Computed values

AlSb (aluminum antimonide) (under biaxial strain of +0.8% in the (001) plane) was studied in PBEsol+D3(BJ)-ATM, where its atomic volume equals 28.6 Å3/atom. Experiment gives unstrained AlSb (F-43m) a volume of 28.86 Å³/atom (diffraction).